Simulation summary

compound & symmetry & case & functional & remark & volume [Å³ per atom] & measured \\
\hline
InPd$_6$Mg & P4/mmm, #123 & - & DFT (PBEsol) & - & 15.3 & - \\
Cr3Fe & Pm-3n & - & PET-OMat-S (machine-learned potential) & - & 11.3 & - \\
Au$_5$Cr & C2/m, #12 & - & SevenNet-0 (machine-learned potential) & doubtful: it relaxed to a cell whose proportions differ from the given one's by over 8% & 18.0 & - \\
CdCuMn$_2$ & F-43m, #216 & - & PET-OMat-S (machine-learned potential) & - & 15.3 & - \\
Bi$_2$Te$_3$ & C2/m, #12 & at a pressure of 1.5 GPa & GFN1-xTB (tight binding) & - & 27.1 & Bi2Te3 (R-3m) at ambient pressure: volume = 33.95 Å³/atom (diffraction) \\
C$_{28}$H$_{26}$N$_4$S$_4$ & P-1, #2 & - & r2SCAN+D3(BJ) & - & 10.1 & volume = 10.55 Å³/atom (133 K, diffraction) \\
AuSbO$_2$ & R-3m, #166 & biaxially strained by -3% in the (0001) plane & SCAN & - & 16.7 & - \\
SbGaO$_3$ & P4mm, #99 & - & HSE06+D3 & - & 12.2 & - \\
ZrCd$_6$O$_8$ & Fm-3m, #225 & at a pressure of 2 GPa & HSE06 hybrid DFT & - & 13.7 & - \\
ZrTi2Pd5 & P4mm & - & EAM (force field) & doubtful: it relaxed to a cell whose proportions differ from the given one's by over 8% & 17.0 & - \\
HfPbSiO$_5$ & C2/c, #15 & - & r2SCAN meta-GGA & - & 13.6 & - \\
SrCaO4 & C2 & - & DFT (PBEsol) & - & 13.7 & - \\
V$_2$Ta$_4$K$_2$O$_{13}$ & C2/m, #12 & - & PBE+U & - & 14.5 & - \\
Ni$_2$B & I4/mcm, #140 & - & DFT (PBEsol) & - & 8.5 & volume = 8.82 Å³/atom (diffraction) \\
Bi2AlS4I & C2/m & +1% biaxial strain in the (001) plane & DFT (PBEsol) & - & 25.7 & - \\
Ba3CaLa2N4 & Pm & - & r2SCAN meta-GGA & - & 26.3 & - \\